## ScSbS3 (P21/m)
r2SCAN+rVV10 results
κ-weighted median phonon MFP (r2SCAN, BTE, 300 K): 64.3 nm
Γ$_{4ph}$/Γ$_{total}$ of heat-carrying phonons at room temperature (r2SCAN, BTE): 4.3 %

## monoclinic ferric arsenate (P2$_{1}$/c, No. 14)
r2SCAN+U results
formation enthalpy: -1.54 eV/atom
measured: formation enthalpy -899 kJ/mol (298.15 K, calorimetry)

## BiGaTeO6 (P312)
r²SCAN results
maximum directional lattice thermal conductivity at room temperature from the Boltzmann transport equation with r2SCAN: 6.02 W/m·K
increase in κ$_{L}$ from natural abundance to isotopically pure at room temperature in r2SCAN: 0.44 %

## Ruddlesden-Popper barium orthostannate (I4/mmm, No. 139), gap: HSE06, wavelength: 470, thickness: 500
an independent-particle absorption spectrum (r2SCAN, shifted to HSE06's gap) results
computed absorption onset relative to the band gap: 0.40 eV
refractive index at 470 nm: 2.00
birefringence at 470 nm: 0.042

## trigonal Ge$_{2}$Te$_{3}$ (P-31m, No. 162)
Boltzmann equation in r2SCAN+rVV10 results
Wigner coherence term as a fraction of the total lattice thermal conductivity at room temperature (r2SCAN, Boltzmann transport): 6.20 %
r2SCAN+vdW average phonon linewidth-to-frequency ratio at room temperature: 2.7 %

## Zr2CoNi (Amm2)
r²SCAN results
bulk elastic modulus: 138 GPa

## tetragonal BaSrCu$_{2}$O$_{4}$ (P4/mmm, No. 123)
r2SCAN+U results
bulk elastic modulus: 117 GPa

## tetragonal Cd$_{2}$OTe (I-42d, No. 122), temperature: 300
Boltzmann equation in the hybrid HSE06+D3 results
average κ$_{L}$ at room temperature (HSE06, BTE): 2.15 W/m·K
lattice contribution to the thermal conductivity at room temperature, minimized over direction (Boltzmann equation, HSE06 hybrid functional): 2.03 W/m·K
anisotropy factor κ$_{lat}$(max)/κ$_{lat}$(min) at room temperature from the BTE with the HSE06 hybrid functional: 1.09
mean frequency-normalised phonon linewidth at room temperature from HSE06 Boltzmann transport: 2.22 %
off-diagonal share of the lattice thermal conductivity at room temperature in an HSE06 BTE calculation: 5.27 %

## triclinic GaSi$_{2}$O$_{6}$ (P-1, No. 2)
r2SCAN+rVV10 results
formation enthalpy: -2.51 eV/atom

## CaGa2Ge2O8 (P-1)
r2SCAN+rVV10 results
cell volume per atom: 13.9 Å³ per atom

## tetragonal Cu$_{2}$BeSiTe$_{4}$ (I-4, No. 82)
r²SCAN results
shear modulus G: 33 GPa
Young's modulus E: 83 GPa

## Cu2 Mg1 Si1 Te4 (I-42m), temperature: 300, grain: 20
r²SCAN results
κ$_{ph}$ ∥ c (300 K, BTE, r2SCAN): 5.23 W/m·K

## tetragonal YRhIn$_{5}$ (P4/mmm, No. 123)
r²SCAN results
shear modulus G: 40 GPa
Young's modulus E: 102 GPa

## orthorhombic ZnInAlO$_{4}$ (Cmcm, No. 63)
r2SCAN with independent particles and HSE06's gap, where absorption reaches 1 per μm results
remark: by direct transitions alone, 0.48 eV above the indirect gap
photon energy at α = 1 × 10⁴ cm⁻¹: 3.83 eV

## monoclinic Ag$_{2}$HgSnSe$_{2}$S$_{2}$ (C2, No. 5)
r²SCAN results
calculated density: 5.96 g/cm3
energy relative to the most stable decomposition products: 3 meV atom⁻¹
cohesion energy: 2.84 eV/atom

## monoclinic TiSnSi (C2/c, No. 15)
r²SCAN results
net spin moment: 0.00 μ_B/atom

## tetragonal Rh$_{4}$Zn$_{3}$Sb (I4/mmm, No. 139), (100) facet
r²SCAN results
surface energy γ: 1.55 J m⁻²

## tetragonal AgCuZnSnTe$_{4}$ (I-4, No. 82), temperature: 300
Boltzmann equation in r2SCAN results
κ$_{l}$,avg (300 K, phonon BTE, r2SCAN): 3.45 W/m·K
worst-direction phonon thermal conductivity k$_{ph}$ at room temperature (Boltzmann transport, r2SCAN): 3.20 W/m·K
κ$_{L}$ anisotropy (max/min) at room temperature from the r²SCAN phonon BTE: 1.12
mean relative phonon linewidth at room temperature (r2SCAN): 2.1 %
Wigner coherence term as a fraction of the total lattice thermal conductivity at room temperature (r2SCAN, Boltzmann transport): 2.33 %

## wurtzite magnesium telluride (P6$_{3}$mc, No. 186)
strained cells' stresses (r2SCAN+rVV10) results
input longitudinal modulus for the AMSET calculation: 56 GPa

## trigonal La$_{2}$YC (P-3m1, No. 164)
r²SCAN results
net spin moment: 0.00 μ_B/atom

## monoclinic CuCdMn$_{2}$O$_{6}$ (C2/m, No. 12), temperature: 300
r2SCAN+U results
remark: without scattering by spins
largest eigenvalue of κ$_{lat}$ (r2SCAN+U, phonon BTE, T = 300 K): 10.34 W/m·K
average lattice thermal conductivity of the isotopically pure crystal at room temperature (BTE, r2SCAN+U): 8.89 W/m·K
a-axis lattice thermal conductivity κ$_{lat}$ at room temperature (r2SCAN+U, phonon BTE): 10.28 W/m·K
κ$_{lat}$,b (300 K, BTE, r²SCAN+U): 10.07 W/m·K
c-axis lattice thermal conductivity at room temperature from the Boltzmann transport equation with r2SCAN+U: 6.87 W/m·K

## trigonal Rh$_{3}$Sn$_{2}$ (P-3m1, No. 164)
r²SCAN results
calculated density: 10.17 g/cm3
energy relative to the most stable decomposition products: 72 meV atom⁻¹
cohesion energy: 4.88 eV/atom
electronic density of states at the Fermi level N(E$_{F}$): 0.28 per eV per atom

## HfCo2Si2 (I4/mmm)
r²SCAN results
min. mode Gruneisen parameter at Γ (wavenumbers over 50 cm⁻¹): 1.19
Gruneisen parameter of the highest-frequency Gamma-point phonon: 1.75
dω/dP of the highest-frequency Γ-point mode: 4.52 cm⁻¹ per GPa
highest Γ-point phonon frequency without LO–TO splitting: 536 cm-1
pressure coefficient of the highest-frequency Raman mode: 4.52 cm⁻¹ per GPa
B (hydrostatic compression): 207 GPa

## α-copper(II) orthovanadate
r2SCANh results
computed bandgap energy: 2.61 eV
measured: band gap 2.18 eV (powder, diffuse reflectance)

## rhombohedral Sr$_{3}$Pd$_{2}$ (R-3, No. 148), (0001) facet
r2SCAN+rVV10 results
electron work function: 2.49 eV

## orthorhombic Sr$_{3}$CrO$_{6}$ (Cmc2$_{1}$, No. 36)
HSE06 results
computed E$_{g}$^dir: 1.28 eV
computed SOC-corrected band gap: 1.27 eV

## orthorhombic AgAlSeS (I2$_{1}$2$_{1}$2$_{1}$, No. 24)
r2SCAN+rVV10 results
calculated density: 4.54 g/cm3
energy relative to the most stable decomposition products: 4 meV atom⁻¹
cohesion energy: 3.97 eV/atom

## monoclinic Li$_{2}$NiMn(PO$_{4}$)$_{2}$ (P2$_{1}$/m, No. 11), (010) facet
r2SCAN+U results
surface energy γ: 0.81 J m⁻²

## AgMg2GaTe4 (I-4)
a fit to the RPA's screening (on r2SCAN's bands) results
screening wave vector: 1.12 Å⁻¹

## trigonal ZrVCl$_{6}$ (P-31c, No. 163)
Boltzmann equation in r2SCAN+U+rVV10 results
relative contribution of phonon coherences to the lattice thermal conductivity at room temperature (BTE, r2SCAN+U): 7.00 %
mean relative phonon linewidth at room temperature (dispersion-corrected r2SCAN+U): 1.8 %

## Ta2VSe6 (P-31m), gap: HSE06, wavelength: 365, period: 100, width: 30, height: 150
r2SCAN+rVV10, with independent particles results
Re(ñ) of the film at 365 nm: 2.72
film k at 365 nm: 1.09

## SmAl3Br12 (P3121)
HSE06 results
remark: 4f levels left out
computed bandgap energy: 4.71 eV